Q: What does DFT (PBEsol) give for CoAl in P2/m (remark: doubtful: it includes the strain energy of another functional's geometry)?
A: The formation energy is -0.4 eV per atom.
In experiments on CoAl (CsCl type, Pm-3m), the formation enthalpy is -26.4 kcal/mol.

Q: What does DFT (PBEsol) give for ordered Sc0.5In0.375Al0.125N in Pm?
A: The volume is 11 Å³ per atom.

Task: estimate the GFN1-xTB (tight binding) result for Co3NiSi8 in C2/m (under biaxial strain of +0.5% in the (001) plane).
Answer: energy relative to the unstrained cell 0.353 meV/atom and mean in-plane stress, positive in tension 0.784 GPa

Task: estimate the optB88-vdW result for Mg2GaVP4 in I-4 (under biaxial strain of +1% in the (100) plane).
Answer: energy relative to the unstrained cell 0.925 meV/atom and mean in-plane stress, positive in tension 0.656 GPa

Q: What does PBE0 give for ordered W0.25Mo0.75Se0.5Te1.5 in Imm2 ([001]–[100] shear strain: +1.5%) (remark: doubtful: the k-points may have missed a band edge, or a crossing of bands)?
A: The theoretical smallest direct gap is 1.699 eV.

Task: estimate the DFT (PBEsol) result for ScInAl2O6 in R3 (under biaxial strain of -2% in the (0001) plane).
Answer: energy relative to the unstrained cell 12.57 meV/atom and mean in-plane stress, positive in tension -9.995 GPa

Q: What does DFT (r2SCAN) give for Zn3PAs in Cmme?
A: The density of states within about 0.2 eV of the Fermi level is 0.128 states/eV per atom.

Task: estimate the revPBE+D3(BJ) result for ordered Sn0.25Ge0.75 in P3m1 (under biaxial strain of +1% in the (11-20) plane).
Answer: density of states within about 0.2 eV of the Fermi level 0.071 states/eV per atom

Task: estimate the DFT (PBEsol) result for corundum-type gallium(III) oxide (under biaxial strain of +2% in the (0001) plane).
Answer: energy relative to the unstrained cell 10.42 meV/atom and mean in-plane stress, positive in tension 8.678 GPa

Task: estimate the DFT (PBE) result for Zr2NiAs2 in P63/mmc.
Answer: largest spin moment on one atom 0.000 μB

Q: What does DFT (PBE) give for rock-salt aluminum nitride?
A: The energy relative to the wurtzite structure is 161.5 meV/atom.

Task: estimate the DFT (PBEsol) result for HfSi2N4 in Cc.
Answer: volume 11 Å³ per atom

Q: What does PBE+D3(BJ) give for gallium phosphide?
A: The bulk modulus is 86 GPa.
Experimentally, GaP (F-43m) has a bulk modulus of 89 GPa (cubic).

Task: estimate the PET-OMat-S (machine-learned potential) result for ordered Sc0.6In0.2Al0.2N in Imm2 (under biaxial strain of +0.75% in the (001) plane).
Answer: energy relative to the unstrained cell 1.737 meV/atom and mean in-plane stress, positive in tension 3.212 GPa

Q: What does SevenNet-0 (machine-learned potential) give for Sr2Cu3O4Cl2 in I4/mmm?
A: The formation energy is -1.6 eV per atom.

Q: What does CHGNet 0.3.0 (machine-learned potential) give for zinc pyroarsenate in C2/m (uniaxial strain ε = +1% along [010])?
A: The energy relative to the unstrained cell is 0.236 meV/atom and the uniaxial stress, positive in tension is 0.587 GPa.

Q: What does DFT (PBE) give for Ir2NiAgAl8 in C222?
A: The volume is 16 Å³ per atom.

Q: What does DFT (PBEsol) give for Na2H2NI in Pm?
A: The volume is 17 Å³ per atom.

Q: What does HSE06@PBE give for GeZrO3 in I4/m (at 1.5 GPa)?
A: The theoretical band gap is 2.8 eV.

Q: What does MACE-MPA-0 (machine-learned potential) give for LuAlHfO5 in Amm2 (at 4 GPa)?
A: The volume is 13 Å³ per atom.

Q: What does PET-OMAD-S (machine-learned potential) give for C7Si in P3m1?
A: The bulk modulus is 331 GPa.

Q: What does rVV10 give for ZnIn2P2Cl2 in R3m?
A: The density of states within about 0.4 eV of the Fermi level is 0.354 states/eV per atom.

Task: estimate the DFT (PBE) result for m-zirconium dioxide (under biaxial strain of +2% in the (001) plane).
Answer: theoretical band gap 3.5 eV
Experimentally, unstrained ZrO2 (P21/c) has a band gap of 5.5 eV.

Task: estimate the mBJ result for Cd2Zn5O7 in R3m.
Answer: electron effective mass 0.33 electron masses